Computed values

PBEsol+D3 gives AuRb2Cs3SbP (R3m, rhombohedral) a computed band-gap energy of 0.81 eV.

Experiment gives GaMnCo2 (Fm-3m) a band gap of 0 eV (a metal, no gap). r²SCAN-L gives Heusler GaMnCo2 a computed band-gap energy of 0.00 eV.

LC-ωPBE predicts that HfMnCu2S4 (I-42m, tetragonal) ((010)-plane biaxial strain: +2%) has a computed band-gap energy of 7.52 eV.

rSCAN gives Cu2AgO4 (Imma, orthorhombic) ((010)-plane biaxial strain: -1%) a computed band-gap energy of 0.00 eV.

As measured, Ga2AlN3 (alloy, P63mc) has a band gap of 4.09 eV (film, photoluminescence peak). GGA-PBEsol gives Ga2AlN3 (Cmc21, orthorhombic) (at the lattice parameters of AlIn2N3) a computed band-gap energy of 1.23 eV.

HSE gives TiZnF6 (Fm-3m, cubic) a computed band-gap energy of 6.76 eV.

HISS predicts that Cr2TaNbC4 (Cmmm) has a computed band-gap energy of 0.00 eV.

WC gives ZnIr2Hf2 (P4/mbm, tetragonal) a computed band-gap energy of 0.00 eV.

HSE predicts that CuYSTe (R-3m, rhombohedral) has a computed band-gap energy of 1.91 eV.

evGW@r²SCAN gives Bi3Ba4LiO12 (Im-3m, cubic) a computed band-gap energy of 2.50 eV.

GGA-PBEsol gives AgAlF6 (R-3, rhombohedral) (-1% uniaxial deformation along [0001]) a computed band-gap energy of 0.00 eV.

DFT-LDA gives FeMnGe2 (P4/mmm, tetragonal) ((100)-plane biaxial strain: -1.5%) a computed band-gap energy of 0.00 eV.

HSE03 predicts that RuV5Ge2 (P-4m2, tetragonal) (-0.8% uniaxial deformation along [100]) has a computed band-gap energy of 0.00 eV.

HSE predicts that BaSrCaPbSe4 (P-1) (P-1 order) has a computed band-gap energy of 2.81 eV.

HSE06+D3 predicts that C2N4O4Te3 (C2/c, monoclinic) (+1.2% uniaxial deformation along [010]) has a computed band-gap energy of 1.35 eV.

evGW0@r²SCAN gives C10H6B2F4N4 (C2/m) (at 2 GPa) a computed band-gap energy of 6.69 eV.